Relaxed structures from a DFT study of interstitial N in CdS (P63mc)

They can include metastable forms and reference structures, such as a clean host or a free molecule. Learned potentials proposed many of the starting structures, and made any amorphous part.

A periodic cell (Cd24NS24, charge +1, atomic moments summing to 1.3 μB), relaxed in r2SCAN+rVV10 with forces of up to 0.39 eV/Å left:
49
Lattice="8.2872 0 -6.7361 -4.1436 7.1769 -6.7361 4.1436 7.1769 6.7361" pbc="T T T"
Cd 4.614 4.556 -9.957
S 2.106 8.408 -7.716
S 6.248 8.393 -7.587
S 4.222 4.804 -7.513
Cd 2.091 6.027 -6.883
Cd 4.162 9.578 -6.813
Cd -2.082 6.006 -6.749
Cd 6.301 6.02 -6.719
N 6.282 13.822 -4.684
S 8.43 2.488 -4.263
S 2.125 5.998 -4.333
S 4.166 9.494 -4.271
S 8.349 9.524 -4.26
S 4.125 2.457 -4.232
S -1.976 6.032 -4.223
S 6.276 6.008 -4.198
S 0.07 9.592 -4.246
S 6.248 12.678 -3.606
Cd 6.293 1.488 -3.507
Cd 0.11 4.812 -3.425
Cd 8.345 4.847 -3.353
Cd 4.176 4.852 -3.413
Cd 2.087 8.324 -3.401
Cd -1.989 8.417 -3.371
Cd 6.266 8.393 -3.372
Cd 2.119 1.206 -3.349
Cd 3.747 11.705 -3.241
S 0.047 4.839 -0.896
S 4.168 4.801 -0.881
S 2.097 8.393 -0.873
S 6.244 8.383 -0.853
S 10.404 8.521 -0.916
S 2.121 1.207 -0.835
S 8.347 4.825 -0.815
S 4.125 11.935 -0.788
S -0.001 12.001 -0.847
Cd 10.392 6.142 -0.183
Cd 0.075 2.462 -0.062
Cd 6.233 5.982 -0.061
Cd 0.029 9.598 -0.062
Cd 4.203 2.412 -0.048
Cd 2.112 6.004 -0.038
Cd 4.171 9.528 0.01
Cd 8.294 9.57 -0.011
S 2.118 5.997 2.495
S 6.205 6.016 2.487
S 4.214 9.589 2.525
Cd 4.149 4.792 3.342
Cd 2.162 8.367 3.299

A periodic cell (Cd24NS24, charge +3), relaxed in r2SCAN+rVV10:
49
Lattice="8.2872 0 -6.7361 -4.1436 7.1769 -6.7361 4.1436 7.1769 6.7361" pbc="T T T"
Cd 1.929 8.202 -10.005
S 4.19 4.752 -7.551
S 6.123 8.436 -7.587
Cd 7.675 2.647 -7.517
S 2.01 8.315 -7.545
Cd 8.224 9.584 -6.776
Cd 2.129 5.919 -6.72
Cd 6.17 6.076 -6.712
Cd 4.054 9.533 -6.682
Cd 6.171 13.08 -6.701
Cd 0.159 9.6 -6.496
N -3.063 9.003 -5.004
S 7.937 2.563 -4.739
S 4.276 2.389 -4.312
S 8.272 9.531 -4.25
S 6.292 5.938 -4.193
S 2.213 6.005 -4.215
S 4.255 9.539 -4.184
S 6.343 13.124 -4.204
S -2.002 5.872 -4.138
S 0.223 9.544 -4.036
Cd 0.176 4.816 -3.463
Cd 4.221 4.746 -3.408
Cd 4.27 11.906 -3.388
Cd 8.371 4.914 -3.279
Cd 6.275 8.323 -3.3
Cd 8.356 11.862 -3.324
Cd 0.121 11.959 -3.304
Cd -1.7 8.178 -3.247
Cd 2.291 8.326 -3.227
S 10.097 8.151 -1.099
S 4.097 4.618 -0.89
S -0.031 5.001 -0.94
S 8.25 4.713 -0.818
S -0.002 12.015 -0.811
S 4.167 12.01 -0.85
S 6.09 8.307 -0.749
S 2.051 8.367 -0.722
Cd 2.134 5.939 -0.058
Cd 6.141 5.866 -0.057
Cd 8.215 9.522 -0.144
Cd 4.078 9.637 0.041
Cd 2.089 12.912 0.137
S 1.573 1.5 0.204
S 2.175 5.769 2.45
S 6.322 5.888 2.507
S 4.149 9.535 2.65
Cd 6.291 8.331 2.684
Cd 2.006 8.196 3.076

A periodic cell (Cd24NS24, atomic moments summing to 0.7 μB), relaxed in r2SCAN+rVV10 with forces of up to 0.29 eV/Å left:
49
Lattice="8.2872 0 -6.7361 -4.1436 7.1769 -6.7361 4.1436 7.1769 6.7361" pbc="T T T"
Cd 3.875 4.919 -9.972
N 5.703 6.246 -9.857
Cd 6.017 8.559 -9.933
S 2.005 8.398 -7.561
S 3.988 4.727 -7.47
Cd 6.165 6.003 -7.432
S 6.177 8.537 -7.437
Cd 8.215 2.377 -6.743
Cd 1.999 6.032 -6.681
Cd 4.034 9.629 -6.686
Cd 8.295 9.642 -6.65
S 6.261 6.061 -4.519
S -1.542 5.832 -4.312
S 6.06 13.23 -4.264
S 4.081 2.432 -4.185
S 8.17 2.462 -4.221
S 2.231 6.053 -4.177
S -0.13 9.533 -4.188
S 4.088 9.578 -4.163
S 8.276 9.728 -4.136
Cd 4.348 4.867 -3.455
Cd 8.192 4.893 -3.454
Cd 6.222 8.344 -3.479
Cd 6.138 1.235 -3.36
Cd 10.322 8.441 -3.381
Cd 0.439 4.564 -3.303
Cd 1.986 8.419 -3.34
Cd 4.082 11.955 -3.348
S 4.119 4.784 -0.895
S 8.203 4.801 -0.904
S 6.171 8.335 -0.916
S 2.015 1.209 -0.832
S 0.062 4.752 -0.847
S 2.015 8.407 -0.81
S 10.293 8.389 -0.85
S -0.071 11.995 -0.842
S 4.111 11.976 -0.816
Cd 10.258 5.986 -0.067
Cd 4.141 9.563 -0.064
Cd 1.998 13.166 -0.072
Cd 4.076 2.419 0.002
Cd 2.091 6.01 0.004
Cd 6.156 5.98 -0.006
Cd 8.201 9.508 0.023
S 6.155 5.934 2.526
S 2.047 6.034 2.533
S 4.176 9.47 2.477
Cd 4.07 4.761 3.354
Cd 6.225 8.304 3.374
